| compound | space group | system | experimental value | method | remark | net magnetic moment μ [μB/atom] |
|---|---|---|---|---|---|---|
| Fe5B2Si | #140 | - | saturation moment per atom = 1.169 μB (tetragonal Cr5B3-type, powder, 10 K, M(H) magnetisation) | RPBE | - | 1.11 |
| V2ZrTiS8 | - | freestanding sheet | - | DFT (PBEsol) | - | 0.17 |
| NaMn7O7F | #156 | -0.8% uniaxial strain along [0001] | - | DFT (PBE) | not the ground state | 2.19 |
| Fe3Si | #221 | - | Fe3Si (Fm-3m): net moment = 1.2 μB/atom (roughly) | DFT (PBEsol) | - | 1.51 |